According to HSE, magnesium hydroxyfluoride [P-3m1] has a computed least direct gap of 7.15 eV.
According to r²SCAN+rVV10, Zr6TlB10Bi [P3m1] has a volume of 12.8 Å³/atom.
According to r²SCAN, C15 Ir2Th has a bulk modulus of 216 GPa.
At the r²SCAN level, the (001) surface of Ta6Ga2Ge9As [C2] shows a work function of 4.30 eV.
At the r²SCAN level, CeF8HgNa2 [P4/nmm] shows a density of 5.43 g/cm³ and a cohesive energy of 4.23 eV/atom.
According to r²SCAN+rVV10, yttrium disilicate [C2/m] has a volume of 12.8 Å³/atom. Measurements on Y2Si2O7 (P21/m) find a volume of 12.79 Å³/atom (diffraction).
According to r²SCAN, Ca5CoGe5La [P21/m] has a shear modulus of 34 GPa and a Young's modulus of 82 GPa.
According to r²SCAN, a neutral In-site vacancy (V_In) in In11O26Rb12Sc3 [R3] (In-rich) has a formation energy of 0.35 eV.
According to r²SCAN, the (013) surface of GaSi3C3N [Pm] has a surface energy of 2.63 J/m2.
According to r²SCAN, Cu3Pt [Pm-3m] has a bulk modulus of 190 GPa.
At the r²SCAN level, Zr2RuPd2 [I4/mmm] shows a density of 9.56 g/cm³, an energy above competing phases of 31 meV/atom, a cohesive energy of 5.90 eV/atom and a states at Fermi level of 0.41 per eV per atom.
According to r²SCAN, BeSiTi (20-23) [P63/mmc] has a surface energy of 2.14 J/m2.
At the r²SCAN level, As2KTa [R-3m] shows a net magnetic moment of 0.00 μB/atom.
According to r²SCAN+rVV10, Cd4SSeTe2 [Pm] has a shear modulus of 14 GPa and a Young's modulus of 37 GPa.
According to r²SCAN, CuO4Tc [I-4] has a volume of 20.6 Å³/atom.
According to r²SCAN, CdF8Y2 [P21/c] has a bulk modulus of 65 GPa.
At the r²SCAN level, CaFNaO4SiSr (010) [Ima2] shows an ionization energy of 4.64 eV.
According to HSE, AlBa2KO4 [P213] has a computed least direct gap of 5.06 eV.
At the HSEsol level, Bi3Ca2O12Sb [P312] shows a computed band gap of 3.19 eV.
According to r²SCAN, C8KTa8 [I4/mmm] has a formation energy of -0.55 eV/atom.
At the r²SCAN level, AlAu2Mn [Fm-3m] shows a bulk modulus of 134 GPa.
According to r²SCAN+rVV10, AlCNSi [P3m1] has a formation energy of -0.50 eV/atom.
At the r²SCAN level, Hf2BP [P63/mmc] shows a bulk modulus of 160 GPa.
At the r²SCAN level, BaLa2SSc2Si2 [P4/nmm] (remark: the magnetic order is undecided) shows a largest atomic moment of 0.28 μB, a magnetisation of 0.08 T, a size of the spin polarisation at Fermi level of 55 % and a lead of parallel spins over the best other order of 0.0 meV per magnetic atom.